r2SCAN+rVV10 run on B1 Li1 S3 (P2₁/c) finished: crystallographic density D_x = 2.10 g cm⁻³, energy above the lowest-energy combination of other phases = 67 meV/atom, E_coh per atom = 4.13 eV per atom
rev-vdW-DF2 run on I2 Se1 Th2 (R3̄m) finished: calculated E_gap = 0.00 eV
r2SCAN+rVV10 run on Ba2 In1 Te5 Y1 (Cmc2₁) finished: crystallographic density D_x = 5.68 g cm⁻³, energy above the lowest-energy combination of other phases = -10 meV/atom, E_coh per atom = 4.23 eV per atom
r2SCAN run on ordered Mg₀.₈₇₅Cd₀.₀₆₂₅Zn₀.₀₆₂₅O (P4/mmm), (100) face finished: surface energy = 0.92 J m-2
r2SCAN+U run on crednerite CuMnO₂ finished: V/N = 11.6 A^3/atom [experimental value: volume = 11.38 Å³/atom (diffraction)]
r2SCAN run on Ba2 O6 Se1 Sr1 (Fm3̄m), (210) face finished: surface energy = 1.01 J m-2
r2SCAN run on Cr1 Cu1 S4 Sn1 (Imma) finished: enthalpy of formation = -0.72 eV per atom
r2SCAN run on Ba8 P1 Pt3 (R3̄m) finished: crystallographic density D_x = 5.03 g cm⁻³, energy above the lowest-energy combination of other phases = 36 meV/atom, E_coh per atom = 3.83 eV per atom, DOS(E_F) = 0.56 per eV per atom
r2SCAN run on In1 O6 Os1 Sr2 (P2₁/c) finished: crystallographic density D_x = 7.29 g cm⁻³, energy above the lowest-energy combination of other phases = -34 meV/atom, E_coh per atom = 5.35 eV per atom
r2SCAN run on 9R Li finished: enthalpy of formation = 0.00 eV per atom
r2SCAN+U run on O3 Pt1 Ti1 (P1̄) finished: modulus of elasticity in shear = 56 GPa, elastic modulus (E) = 150 GPa
PBEsol run on La2ZnSnBi3 (P-4m2) finished: enthalpy of formation = -0.63 eV per atom